Formula & Space group & Case & observed & Functional & Remark & Result \\
\hline
trigonal LiAcFeH$_{6}$ & No. 156 & - & - & PET-OMat-S (machine-learned potential) & - & incompressibility 61 GPa \\
tetragonal U$_{2}$Cu$_{2}$In & No. 127 & - & - & MACE-MPA-0 (machine-learned potential) & not the ground state; without LO-TO splitting & highest-frequency Γ mode without LO–TO splitting 209 cm^-1 \\
CsCl-type TiIr & - & at 8 GPa & TiIr (P4/mmm) at ambient pressure: volume 14.74 Å³/atom (diffraction) & SevenNet-0 (machine-learned potential) & - & V/N 15 Å^3/atom \\
trigonal NaLuTe$_{2}$ & No. 156 & P3m1 order with 25% unlike pairs & - & PET-OMAD-S (machine-learned potential) & - & V/N 29 Å^3/atom \\
CuPt-ordered GaP$_{0.5}$As$_{0.5}$ & - & at 2 GPa & - & r2SCAN meta-GGA & doubtful: differences from other cells or methods may come from unequal k-meshes, smearings or other settings & lowest zone-centre optic mode frequency (negative when imaginary) 74.20 cm^-1 \\
Nb2CoCu & I4/mmm & +3% uniaxial strain along [110] & - & r2SCAN meta-GGA & - & electronic DOS in a window of about ±0.2 eV centered on the Fermi energy 0.937 states/eV per atom; strain energy 9.056 meV atom⁻¹; σ$_{uniaxial}$ (tensile > 0) 6.054 GPa \\
cubic ZnGa$_{2}$S$_{4}$ & No. 227 & - & - & TASK & - & electron band mass 0.40 m₀ \\
SrPtPb & P-6m2 & - & - & DFT (PBEsol) & - & formation energy from the elements -0.6 eV/atom \\
tetragonal Rb$_{2}$NiF$_{5}$ & No. 123 & spins alternating (110) planes & - & r2SCAN meta-GGA & - & magnetization M 0.0 Bohr magnetons per atom \\
tetragonal K$_{3}$CrO$_{8}$ & No. 121 & - & - & r2SCAN meta-GGA & - & magnetization M 0.1 Bohr magnetons per atom \\
orthorhombic V$_{2}$MoO$_{8}$ & No. 35 & -1.5% uniaxial strain along [100] & - & DD-r²SCANH & - & calculated energy band gap 2.4 eV \\
tetragonal ZrTi$_{2}$W & No. 123 & - & - & PET-MAD-S 1.6 (machine-learned potential) & - & incompressibility 109 GPa \\